DFT results

Calculations on La$_{2}$Ru$_{3}$PtGe$_{4}$ (P-4m2) with DFT (r2SCAN) yield a plasma frequency of 3.29 eV, a rms Fermi velocity of 4.26 ×10⁵ m/s, a resistivity times mean free path of 20.8 ×10⁻¹⁶ Ω m², a lowest plasma frequency of 2.68 eV, a highest plasma frequency of 4.25 eV and a resistivity times mean free path along best axis of 14.0 ×10⁻¹⁶ Ω m². With r2SCAN+rVV10, we obtain for InSn$_{2}$Bi (Pmmn) an energy of formation of 0.05 eV per atom. With DFT (r2SCAN), we obtain for Y$_{3}$RhZn (Fmmm) an interband ε2 (0.5 eV) of 68, an interband ε2 (0.75 eV) of 47, an interband ε2 (1 eV) of 38, an interband ε2 (1.25 eV) of 32, an interband ε2 (1.5 eV) of 25 and an interband ε2 (2 eV) of 16. With DFT (r2SCAN), we obtain for Mg$_{2}$AuIn$_{8}$ (P4/mmm) a field gradient Vzz (Mg) of 0.33 ×10²¹ V/m², a field gradient's asymmetry (Mg) of 0.00, a quadrupole coupling size (Mg) of 1.61 MHz and a highest NQR line (Mg) of 0.482 MHz. With DFT (r2SCAN), we obtain for LaPtAuAl$_{5}$ (Imm2) a mean Bader charge (La) of 1.54 e, a mean Bader charge (Pt) of -4.28 e, a mean Bader charge (Au) of -3.56 e and a mean Bader charge (Al) of 1.26 e. Calculations on Mg$_{3}$BiSb (P3m1) with r2SCAN+rVV10 yield a shear modulus of 19.2 GPa, a Young's modulus of 50.5 GPa, a Poisson ratio of 0.31, a density of 5.02 g/cm³, a hydrostatic bulk modulus of 44.7 GPa and a universal anisotropy index of 0.98. Calculations on Y$_{2}$Ni$_{3}$IrP$_{4}$ (P-4m2) with DFT (r2SCAN) yield a nearest neighbours (Ni–P) of 2.25 Å, a nearest neighbours (Ir–P) of 2.37 Å and a nearest neighbours (Y–P) of 2.97 Å. With DFT (r2SCAN), we obtain for Y$_{11}$Ni$_{4}$Al$_{9}$ (Cmmm) a nearest neighbours (Y–Ni) of 2.70 Å, a nearest neighbours (Ni–Al) of 2.78 Å and a nearest neighbours (Y–Al) of 3.06 Å. With DFT (r2SCAN), we obtain for BaLaGa (P4/nmm) an interband ε2 (0.5 eV) of 24, an interband ε2 (0.75 eV) of 31, an interband ε2 (1 eV) of 33, an interband ε2 (1.25 eV) of 26, an interband ε2 (1.5 eV) of 23 and an interband ε2 (2 eV) of 16. With DFT (r2SCAN), we obtain for LiSr$_{2}$TcN$_{4}$ (P2$_{1}$/m) a mean electron mass of 0.86 electron masses. With r2SCAN+rVV10 shifted to the HSE06 gap, we obtain for C$_{30}$H$_{30}$N$_{8}$O$_{6}$ (P-1) a refractive index at long wavelengths of 1.82, an electronic permittivity of 3.30, a refractive index at 589 nm of 1.90, a birefringence at long wavelengths of 0.556, a birefringence at 589 nm of 0.695 and a Abbe number of 12. Calculations on Y4CTeSe2 (P2/m) with DFT (r2SCAN) yield a volume of 23.7 Å³ per atom. With DFT (r2SCAN), we obtain for Am2Ge2O7 (Fd-3m) a mean electron mass of 5.30 electron masses. Calculations on Tl$_{3}$Zn$_{2}$NiF$_{9}$ (P-3m1) with hybrid DFT (HSE06) yield a calculated band gap of 4.72 eV. Experimentally, GeSe (P63mc) has an optical gap of 0.5 eV (nanostructure, doped, 295 K, synchrotron FTIR absorbance). With hybrid DFT (HSE06), we obtain for gamma-GeSe (P6$_{3}$mc) a calculated band gap of 0.22 eV. Calculations on FrNa2NbO4 (I-42m) with hybrid DFT (HSE06) yield a calculated least direct gap of 5.01 eV, a calculated band gap with spin-orbit coupling of 4.77 eV and a calculated least direct gap with spin-orbit coupling of 4.77 eV. With DFT (r2SCAN), we obtain for CaCuO$_{2}$ (P2$_{1}$/m) a volume of 12.4 Å³ per atom. Calculations on Na$_{3}$MnV$_{3}$S$_{8}$ (R-3m) with hybrid DFT (HSE06) yield a calculated least direct gap of 0.90 eV. With r2SCAN+U+rVV10, we obtain for Pb$_{3}$MnBr$_{8}$ (C222) an effective density of valence states at 300 K of 9.5e+18 per cm³, a distance to the next valence band of its spin of 0.48 eV and a distance to the valence top of the other spin of 0.07 eV. With DFT (r2SCAN), we obtain for Hf$_{2}$ZrCo$_{3}$ (Cmmm) a site moments (Hf) of -0.19 μB and a site moments (Zr) of -0.20 μB. With DFT (r2SCAN), we obtain for LaYZn₂Ga₂ (P3̄m1) a bulk modulus of 74 GPa. Calculations on NiZrTe2 (Cmce) with r2SCAN+rVV10 yield an electrons per atom (filled shells, Te 5p) of 4.3 and a band centre from the Fermi level (filled shells, Te 5p) of -3.26 eV. Calculations on YHf$_{2}$Rh$_{2}$ (I4/mmm) with DFT (r2SCAN) yield a nearest neighbours (Rh–Rh) of 2.55 Å, a nearest neighbours (Hf–Rh) of 2.65 Å and a nearest neighbours (Y–Rh) of 3.39 Å. With r2SCAN+rVV10, we obtain for C$_{10}$H$_{10}$N$_{4}$O$_{2}$ (P-1) an electron mass (at 20° from the normal to the ac plane) of 6.0 m_e, an electron mass (at 24° from [1−11]) of 17 m_e and an electron mass (at 9° from [10−1]) of 22 m_e.